DFT results

We ran MACE-MPA-0 (machine-learned potential) on a free-standing 2D crystal of tantalum diselenide (uniaxial ε = +0.75% along the shortest lattice translation) (remark: without LO-TO splitting) and found that its highest zone-center phonon is 246 cm-1.
When wurtzite aluminum nitride (P6_3mc, No. 186) (under biaxial strain of -1.6% in the (0001) plane) is calculated with MEAM (force field) (remark: without LO-TO splitting), the highest zone-center phonon is 835 cm-1. Experiment gives AlN (F-43m) a highest zone-centre phonon of 646 cm⁻¹ (film, infrared spectroscopic ellipsometry).
We ran DFT-LDA on a sheet of Sb2Te3 (-3% biaxial strain in its plane) (remark: without LO-TO splitting) and found that its highest zone-center phonon is 190 cm-1.
We ran GGA-PBE on PbCaZr2O6 (P4/mmm, No. 123) (remark: without LO-TO splitting) and found that its highest zone-center phonon is 758 cm-1.
We ran r²SCAN on GeSi5N8 (Pm) (-2.4% biaxial strain in the (100) plane) (remark: without LO-TO splitting) and found that its highest zone-center phonon is 1102 cm-1.
When ordered PdSe0.5Te0.5 (P-6m2, No. 187) (+2% biaxial (0001) strain at constant perpendicular cell length) is calculated with GGA-PBE (remark: without LO-TO splitting), the highest zone-center phonon is 168 cm-1.
We ran PET-OMat-S (machine-learned potential) on Co3Ni5B4 (Amm2, No. 38) (remark: without LO-TO splitting) and found that its highest zone-center phonon is 540 cm-1.
We ran PET-MAD-S 1.6 (machine-learned potential) on TiW (Cmmm) (+2.4% uniaxial strain along [001]) (remark: without LO-TO splitting) and found that its highest zone-center phonon is 217 cm-1.
When NbW2CN2 (P3m1, No. 156) is calculated with SevenNet-0 (machine-learned potential) (remark: without LO-TO splitting), the highest zone-center phonon is 954 cm-1.
When 2H-tungsten diselenide (P6_3/mmc, No. 194) is calculated with PBE+D3(BJ) (remark: without LO-TO splitting), the highest zone-center phonon is 306 cm-1. In the lab, it shows a highest zone-centre phonon of 310 cm⁻¹ (resonant Raman scattering).
When InAlC (F-43m) is calculated with GGA-PBEsol (remark: without LO-TO splitting), the highest zone-center phonon is 221 cm-1.
When CsTlHBr (P4mm, No. 99) is calculated with DFT-LDA (remark: without LO-TO splitting), the highest zone-center phonon is 1098 cm-1.
We ran vdW-DF-cx on Zr2CN (P4/mmm, No. 123) (uniaxial [100] strain of +2.25%) (remark: without LO-TO splitting) and found that its highest zone-center phonon is 527 cm-1.
We ran GGA-PBE on zirconium monosilicide (Cmmm, No. 65) (remark: without LO-TO splitting) and found that its highest zone-center phonon is 318 cm-1.
When NbCrC (P3m1) is calculated with GGA-PBEsol (remark: without LO-TO splitting), the highest zone-center phonon is 670 cm-1.
When ordered Ga0.5Al0.5P (P3m1, No. 156) is calculated with GGA-PBEsol (remark: without LO-TO splitting), the highest zone-center phonon is 436 cm-1.
When Co3NiCu (R3m, No. 160) is calculated with SevenNet-0 (machine-learned potential) (remark: without LO-TO splitting), the highest zone-center phonon is 276 cm-1.
When Ac2ZnSn (Fm-3m, No. 225) (under biaxial strain of +1% in the (001) plane) is calculated with GGA-PBEsol (remark: without LO-TO splitting), the highest zone-center phonon is 114 cm-1.
When Ru3IrCo3 (P3m1, No. 156) is calculated with PET-OMat-S (machine-learned potential) (remark: without LO-TO splitting), the highest zone-center phonon is 278 cm-1.
We ran vdW-DF-cx on MgGeO2 (P4mm, No. 99) (remark: without LO-TO splitting) and found that its highest zone-center phonon is 620 cm-1.
When hcp copper is calculated with GGA-PBEsol (remark: without LO-TO splitting), the highest zone-center phonon is 254 cm-1.
We ran r²SCAN on rock-salt CdS (Fm-3m) (remark: without LO-TO splitting) and found that its highest zone-center phonon is 139 cm-1. Experimentally, CdS (F-43m) has a highest zone-centre phonon of 246 cm⁻¹ (film, 4.1 nm, 100 K, in situ resonant Raman).
We ran GGA-PBEsol on K2PtC2 (P-3m1, No. 164) (under biaxial strain of +3% in the (11-20) plane) (remark: without LO-TO splitting) and found that its highest zone-center phonon is 1721 cm-1. Experimentally, unstrained K2PtC2 (P-3m1) has a highest zone-centre phonon of 1840 cm⁻¹ (powder, Raman).
We ran PET-OMAD-S (machine-learned potential) on zinc-blende HgSe (F-43m) (+1.5% biaxial strain in the (001) plane) (remark: without LO-TO splitting) and found that its highest zone-center phonon is 125 cm-1. Measurements on unstrained HgSe (F-43m) find a highest zone-centre phonon of 132 cm⁻¹ (far-infrared reflectivity).